Crystal	Space group	Theory	Cell volume per atom [Å3/atom]	expt.
rhombohedral Rb4BiNp3Te8 (rubidium bismuth neptunium telluride)	No. 166	r2SCAN+rVV10	38.7	-
orthorhombic Y2Rh4Ge3 (yttrium rhodium germanide)	No. 64	r²SCAN	16.9	-
orthorhombic FrAuPaTe3 (francium gold protactinium telluride)	No. 63	r2SCAN+rVV10	36.4	-
monoclinic intermetallic Ca4MgIn	No. 12	r²SCAN	34.0	-
monoclinic FeNbO4	No. 13	r2SCAN+U	10.9	volume = 10.82 Å³/atom (diffraction)
Ba2CaPt2	Immm	r²SCAN	31.0	-
orthorhombic Zr2O3 (zirconium oxide)	No. 62	r²SCAN	11.2	-
rhombohedral NaTi2V3O12 (sodium titanium vanadium oxide)	No. 167	r²SCAN	14.6	-
tetragonal intermetallic Ba5Mg4Ag4	No. 87	r²SCAN	32.7	-
Ca(AsF6)(BF4)	Pnma	r²SCAN	12.4	-
Tm2Fe3Si5	P4/mnc	r²SCAN	14.2	-
tetragonal MnAuAsO	No. 129	r²SCAN	18.6	-